Simulation summary

beta-Mg2SiO4 by r2SCAN -> elastic shear modulus 115 GPa, Young's modulus (Y) 283 GPa [measured: shear modulus = 111.6 GPa (wadsleyite (β), anhydrous, ultrasonic interferometry); Mg2SiO4 (orthorhombic, Pnma): Young's modulus = 201 GPa (polycrystal, 293 K, isotropic average from single-crystal data)]
Ge1 Ni9 [P4/mmm] by PBEsol -> elastic shear modulus 80 GPa, Young's modulus (Y) 213 GPa
Fe3 O4 [P2_1/m] by r²SCAN+U -> elastic shear modulus 61 GPa, Young's modulus (Y) 163 GPa [measured: Fe3 O4 (Fd-3m): shear modulus = 55.5 GPa (ultrasonic interferometry in a multi-anvil press); Fe3 O4 (cubic, Fd-3m): Young's modulus = 230 GPa (polycrystal, 293 K)]
orthorhombic CuGeO3 [Pmma] by r²SCAN+U -> elastic shear modulus 30 GPa, Young's modulus (Y) 76 GPa
MgCo2Be8Si [P3m1] by r2SCAN -> elastic shear modulus 145 GPa, Young's modulus (Y) 330 GPa
Li2C2O4·8H2O [P-1] by r2SCAN -> elastic shear modulus 13 GPa, Young's modulus (Y) 32 GPa
Ba1 Mg1 Se2 [Pnma] by r²SCAN+rVV10 -> elastic shear modulus 25 GPa, Young's modulus (Y) 63 GPa
insoluble anhydrite (CaSO4) by r2SCAN -> elastic shear modulus 34 GPa, Young's modulus (Y) 87 GPa [measured: shear modulus = 34 GPa (anhydrite), Young's modulus = 87 GPa (anhydrite)]
Cu1 O5 Ta1 Ti1 [P2_1/c] by r2SCAN -> elastic shear modulus 37.7 GPa, Young's modulus (Y) 96.8 GPa
Bi1 O6 Sn1 Tl1 [P312] by r2SCAN -> elastic shear modulus 49 GPa, Young's modulus (Y) 131 GPa
Ba3 Mo2 O7 [I4/mmm] by r²SCAN+U -> elastic shear modulus 66 GPa, Young's modulus (Y) 169 GPa
MgVO3 [Cmcm] by r²SCAN+U -> elastic shear modulus 37 GPa, Young's modulus (Y) 100 GPa